Formula; Space group; System; Functional; Remark; Result; observed
MnFeCo₃Ni₃; C2/m, monoclinic; -; PBEsol; -; "longitudinal speed of sound in a polycrystal 6.153 km/s; transverse speed of sound in a polycrystal 3.444 km/s; elastic Debye temperature 519.9 K"; -
PrScOS₂; P4/nmm, tetragonal; -; PBEsol; -; "density of states within about 0.2 eV of the Fermi level 1.553 states/eV per atom; spin polarisation near the Fermi level 93.42 %; largest spin moment on one atom 1.703 μB"; -
CdCuO2; I-42d; -; HSE06; -; largest spin moment on one atom 0.628 μB; -
anosovite-type Ta₃N₅; -; -3% axial strain in the [001] direction; r2SCAN; -; "hole mass (harmonic mean over directions) 0.502 m_e; energy relative to the unstrained cell 13.42 meV/atom; uniaxial stress, positive in tension -11.13 GPa"; -
BaIrRhO6; P312; at 2 GPa; r2SCAN; doubtful: the average over energy may be far from the value at the Fermi level itself, and can even change the other way; density of states within about 0.2 eV of the Fermi level 0.479 states/eV per atom; -
Bi₂GaSbTe₆; Cm, monoclinic; -; LDA; doubtful: the cells may differ in a second way, such as a distortion that only some of them made, so their differences needn't come from the stated change; computed band gap 0.28 eV; -
Rh₃PtAl₄; Pmmm, orthorhombic; -; PBEsol; without LO-TO splitting; top optical phonon 337 cm-1; -
CoRu₂Ag; P4/mmm, tetragonal; -; PBEsol+DMFT; -; "largest lasting moment of a d shell in the paramagnet 0.534 μB; largest instantaneous moment of a d shell 1.597 μB; mass enhancement of the quasiparticles 1.589"; -
Cu₂CdSiS₂Se₂; C2, monoclinic; -; PBEsol; -; volume 20.2 Å³/atom; -
BaSe₂Mo₂O₁₁; Cmc2₁, orthorhombic; -; optB88-vdW; -; mean electron mass 2.11 m_e; -
WTiO₄; I4₁md, tetragonal; under biaxial strain of +1.6% in the (001) plane; PBEsol; -; volume 11.0 Å³/atom; -
NiAs-type AlAs; P63/mmc; -2% uniaxial strain along [0001]; r2SCAN; -; mean transverse strain 0.462 %; -
Hf₆ZrTiP₂; P4/mmm, tetragonal; -; PBEsol; -; energy of formation -0.18 eV/atom; -
MnZnF4; Pnc2; -; PET-OMat-S (machine-learned potential); not the ground state; volume 12.8 Å³/atom; -
K₂CdSnBr₆; R3, rhombohedral; -; r²SCAN+D3(BJ); -; hole mass (harmonic mean over directions) 0.832 m_e; -
Ni₇Si; P6̄m2, hexagonal; -; PBEsol; -; "density 8.777 g/cm³; mean distance to the nearest neighbour 2.440 Å; lattice constant a 4.895 Å; lattice constant c 4.002 Å; mean distance from the Si site to its 12 nearest neighbours 2.449 Å"; -
Ti₂C; P3̄m1, trigonal; -; HSEsol; -; volume 12.8 Å³/atom; -
Ni2In-type CaH₂; P6₃/mmc, hexagonal; initial symmetry P63/mmc; SevenNet-l3i5 (machine-learned potential); -; volume 11.2 Å³/atom; CaH2 (Pnma): volume 12.25 Å³/atom (150 K, diffraction)
C₈H₁₂S₄; P1̄, triclinic; -; DD-RSH-CAM; -; computed smallest direct gap 4.492 eV; -
GeSnO2Br2; P4mm; -; r²SCAN+rVV10; -; density of states within about 0.2 eV of the Fermi level 0.491 states/eV per atom; -
SrGe₂Te₃; P3̄m1, trigonal; -; PBEsol; -; energy of formation -0.57 eV/atom; -
CrS; P63/mmc; -; PBEsol+SOC; "not the ground state; doubtful"; density of states within about 0.2 eV of the Fermi level 0.756 states/eV per atom; -
PbTi₂SnO₆; Amm2, orthorhombic; -1.5% axial strain in the [100] direction; HSE06; -; "longest distance from Pb to its first shell of neighbours 2.698 Å; mean transverse strain 0.785 %"; -
MnZrO₃; R3c, rhombohedral; under biaxial strain of +1.5% in the (0001) plane; PBEsol; -; volume 12.0 Å³/atom; -
LiYTi₂O₆; R3, rhombohedral; at the lattice parameters of LiScTi₂O₆; DD-RSH-CAM; -; computed band gap 5.96 eV; -
NbCo; Pmma; -; MACE-MPA-0 (machine-learned potential); -; volume 14.2 Å³/atom; -
LaYO₃; Imma, orthorhombic; -; r²SCAN-L; -; volume 15.4 Å³/atom; -
InAl₂N₂P; P3m1, trigonal; -; HSE06; doubtful: it includes the strain energy of another functional's geometry; energy of formation -0.49 eV/atom; -
Mn₇Ni; Pmmm, orthorhombic; -; MACE-MPA-0 (machine-learned potential); -; volume 11.4 Å³/atom; -
cubic SrSnO₃; Pm3̄m, cubic; ε_biax = +3% in the (111) plane, all other strains zero; LDA (VWN); -; hole mass (harmonic mean over directions) 1.070 m_e; -
Sc₃YSe₃S₃; R3, rhombohedral; -; LDA; -; computed smallest direct gap 1.495 eV; -
Ca₃SiO; Pnma, orthorhombic; pressure: 3 GPa; HSE06; -; computed band gap 0.54 eV; Ca3SiO (Pnma) at ambient pressure: band gap 0.87 eV (powder, diffuse reflectance)